Computed values

We ran r2SCAN on B3 Si1 Y2 (Fmmm, no. 69) and found that its shear modulus is 135 GPa, its Young's modulus is 310 GPa, its Poisson ratio is 0.15, its density is 4.82 g/cm³, its hydrostatic bulk modulus is 145 GPa and its universal anisotropy index is 0.12. When Cr5 Rb1 Te8 (C2/m, no. 12) is calculated with r²SCAN+rVV10, the shear modulus is 21.6 GPa, the Young's modulus is 54.8 GPa, the Poisson ratio is 0.27, the density is 5.97 g/cm³, the hydrostatic bulk modulus is 39.0 GPa and the universal anisotropy index is 0.33. When gamma-brass Au5Zn8 is calculated with r2SCAN, the shear modulus is 46.8 GPa, the Young's modulus is 125 GPa, the Poisson ratio is 0.33, the density is 12.4 g/cm³, the hydrostatic bulk modulus is 126 GPa and the universal anisotropy index is 0.01. We ran r2SCAN on As1 O7 Y3 (Cmcm, no. 63) and found that its shear modulus is 100 GPa, its Young's modulus is 254 GPa, its Poisson ratio is 0.26, its density is 5.53 g/cm³, its hydrostatic bulk modulus is 179 GPa and its universal anisotropy index is 0.09. We ran r2SCAN on Hf3PtCu2 (P-3m1) and found that its shear modulus is 33.3 GPa, its Young's modulus is 93.1 GPa, its Poisson ratio is 0.40, its density is 13.7 g/cm³, its hydrostatic bulk modulus is 147 GPa and its universal anisotropy index is 1.8. When Mn2N (P-31m) is calculated with r2SCAN, the shear modulus is 84.8 GPa, the Young's modulus is 201 GPa, the Poisson ratio is 0.19, the density is 6.18 g/cm³, the hydrostatic bulk modulus is 107 GPa and the universal anisotropy index is 0.01. Measurements on Mn2N (phase not stated) find a density of 6.572 g/cm³ (X-ray density). When Ca2 Ga1 N1 Sr1 (P4/mmm, no. 123) is calculated with r²SCAN+rVV10, the shear modulus is 35.5 GPa, the Young's modulus is 86.4 GPa, the Poisson ratio is 0.22, the density is 3.42 g/cm³, the hydrostatic bulk modulus is 50.4 GPa and the universal anisotropy index is 0.09. We ran r2SCAN on L12 MgAg3 and found that its shear modulus is 24.4 GPa, its Young's modulus is 67.0 GPa, its Poisson ratio is 0.37, its density is 8.27 g/cm³, its hydrostatic bulk modulus is 87.9 GPa and its universal anisotropy index is 3.9. When Cl1 In5 S5 (P21/m, no. 11) is calculated with r2SCAN, the shear modulus is 19.3 GPa, the Young's modulus is 49.5 GPa, the Poisson ratio is 0.28, the density is 4.76 g/cm³, the hydrostatic bulk modulus is 36.1 GPa and the universal anisotropy index is 0.76. When C1 Cl1 La1 N2 (P21/m, no. 11) is calculated with r2SCAN, the shear modulus is 38.5 GPa, the Young's modulus is 100 GPa, the Poisson ratio is 0.30, the density is 4.43 g/cm³, the hydrostatic bulk modulus is 79.4 GPa and the universal anisotropy index is 0.78. We ran r²SCAN+rVV10 on Cs3 O4 Sb1 (Pnma, no. 62) and found that its shear modulus is 12.2 GPa, its Young's modulus is 32.4 GPa, its Poisson ratio is 0.33, its density is 4.89 g/cm³, its hydrostatic bulk modulus is 31.4 GPa and its universal anisotropy index is 0.11. We ran r²SCAN+rVV10 on tetrafluorogermane (GeF4) (I-43m, no. 217) and found that its shear modulus is 5.1 GPa, its Young's modulus is 13.7 GPa, its Poisson ratio is 0.34, its density is 3.37 g/cm³, its hydrostatic bulk modulus is 14.4 GPa and its universal anisotropy index is 3.1. Measurements on it find a density of 3.148 g/cm³ (solid). We ran r2SCAN on Ag4 Ga1 Sn3 Sr2 (P-4m2, no. 115) and found that its shear modulus is 17.8 GPa, its Young's modulus is 48.3 GPa, its Poisson ratio is 0.36, its density is 6.98 g/cm³, its hydrostatic bulk modulus is 57.1 GPa and its universal anisotropy index is 0.38. We ran r2SCAN on α-yttrium sulfofluoride (P4/nmm, no. 129) and found that its shear modulus is 60.9 GPa, its Young's modulus is 155 GPa, its Poisson ratio is 0.27, its density is 4.78 g/cm³, its hydrostatic bulk modulus is 114 GPa and its universal anisotropy index is 0.11. Experimentally, it has a density of 4.79 g/cm³ (tetragonal PbFCl type, X-ray density). We ran r²SCAN+rVV10 on Se6 Te1 Ti2 (C2/m, no. 12) and found that its shear modulus is 18.1 GPa, its Young's modulus is 45.9 GPa, its Poisson ratio is 0.27, its density is 5.21 g/cm³, its hydrostatic bulk modulus is 27.6 GPa and its universal anisotropy index is 6.5. We ran r2SCAN on Cu1 La2 S5 Sc1 (Cmc21, no. 36) and found that its shear modulus is 41.2 GPa, its Young's modulus is 106 GPa, its Poisson ratio is 0.29, its density is 4.76 g/cm³, its hydrostatic bulk modulus is 81.8 GPa and its universal anisotropy index is 0.17. When Zr2GaGe3 (Amm2) is calculated with r2SCAN, the shear modulus is 82.2 GPa, the Young's modulus is 200 GPa, the Poisson ratio is 0.21, the density is 7.18 g/cm³, the hydrostatic bulk modulus is 115 GPa and the universal anisotropy index is 0.30. We ran r2SCAN on Cs3TiF7 (P4/mbm) and found that its shear modulus is 10.7 GPa, its Young's modulus is 28.3 GPa, its Poisson ratio is 0.32, its density is 4.31 g/cm³, its hydrostatic bulk modulus is 25.2 GPa and its universal anisotropy index is 2.1. We ran r²SCAN+U on Sr2Cr3O8 (P-1) and found that its shear modulus is 48.5 GPa, its Young's modulus is 129 GPa, its Poisson ratio is 0.33, its density is 4.62 g/cm³, its hydrostatic bulk modulus is 126 GPa and its universal anisotropy index is 1.8. We ran r2SCAN on Co6 Mg1 Ti5 (Immm, no. 71) and found that its shear modulus is 91.6 GPa, its Young's modulus is 228 GPa, its Poisson ratio is 0.25, its density is 6.41 g/cm³, its hydrostatic bulk modulus is 150 GPa and its universal anisotropy index is 0.00. When Ge1 Pt1 Si2 Sr1 (I4mm, no. 107) is calculated with r2SCAN, the shear modulus is 51.1 GPa, the Young's modulus is 131 GPa, the Poisson ratio is 0.28, the density is 7.10 g/cm³, the hydrostatic bulk modulus is 97.7 GPa and the universal anisotropy index is 0.05. We ran r2SCAN on Ge2 In3 La2 (C2/m, no. 12) and found that its shear modulus is 37.4 GPa, its Young's modulus is 93.2 GPa, its Poisson ratio is 0.25, its density is 7.10 g/cm³, its hydrostatic bulk modulus is 61.1 GPa and its universal anisotropy index is 0.34. We ran r2SCAN on Nb5SnB2 (I4/mcm) and found that its shear modulus is 119 GPa, its Young's modulus is 298 GPa, its Poisson ratio is 0.25, its density is 8.15 g/cm³, its hydrostatic bulk modulus is 197 GPa and its universal anisotropy index is 0.23. When Ba2 S4 Sn1 Sr1 (Imma, no. 74) is calculated with r²SCAN+rVV10, the shear modulus is 27.8 GPa, the Young's modulus is 70.7 GPa, the Poisson ratio is 0.27, the density is 4.33 g/cm³, the hydrostatic bulk modulus is 51.6 GPa and the universal anisotropy index is 1.3. We ran r2SCAN on Au1 Ni2 Ti2 (P4/mbm, no. 127) and found that its shear modulus is 78.4 GPa, its Young's modulus is 205 GPa, its Poisson ratio is 0.31, its density is 9.78 g/cm³, its hydrostatic bulk modulus is 178 GPa and its universal anisotropy index is 0.09. We ran r²SCAN+rVV10 on Ag3 Ta1 Te4 (P-43m, no. 215) and found that its shear modulus is 10.5 GPa, its Young's modulus is 27.3 GPa, its Poisson ratio is 0.30, its density is 6.57 g/cm³, its hydrostatic bulk modulus is 22.4 GPa and its universal anisotropy index is 0.39. When Fe1 Zn4 (I4/m, no. 87) is calculated with r2SCAN, the shear modulus is 36.8 GPa, the Young's modulus is 99.2 GPa, the Poisson ratio is 0.35, the density is 7.87 g/cm³, the hydrostatic bulk modulus is 109 GPa and the universal anisotropy index is 4.5. When As1 Au1 Se1 (P21/c, no. 14) is calculated with r²SCAN+rVV10, the shear modulus is 18.2 GPa, the Young's modulus is 47.5 GPa, the Poisson ratio is 0.30, the density is 8.30 g/cm³, the hydrostatic bulk modulus is 31.3 GPa and the universal anisotropy index is 10. We ran r²SCAN+rVV10 on Bi2 Sb3 (Cm, no. 8) and found that its shear modulus is 22.4 GPa, its Young's modulus is 56.1 GPa, its Poisson ratio is 0.25, its density is 7.95 g/cm³, its hydrostatic bulk modulus is 34.0 GPa and its universal anisotropy index is 2.6. When Ir1 P1 Te1 (Pca21, no. 29) is calculated with r2SCAN, the shear modulus is 111 GPa, the Young's modulus is 272 GPa, the Poisson ratio is 0.22, the density is 10.4 g/cm³, the hydrostatic bulk modulus is 164 GPa and the universal anisotropy index is 0.21. We ran r2SCAN on samarium orthovanadate (SmVO4) (I41/a, no. 88) and found that its shear modulus is 61.3 GPa, its Young's modulus is 162 GPa, its Poisson ratio is 0.32, its density is 5.91 g/cm³, its hydrostatic bulk modulus is 151 GPa and its universal anisotropy index is 0.45. Measurements on it find a bulk modulus of 133 GPa (powder, high-pressure XRD in methanol-ethanol-water). We ran r2SCAN on Bi1 O6 Pt3 (Cmmm, no. 65) and found that its shear modulus is 57.9 GPa, its Young's modulus is 159 GPa, its Poisson ratio is 0.37, its density is 11.6 g/cm³, its hydrostatic bulk modulus is 203 GPa and its universal anisotropy index is 0.48.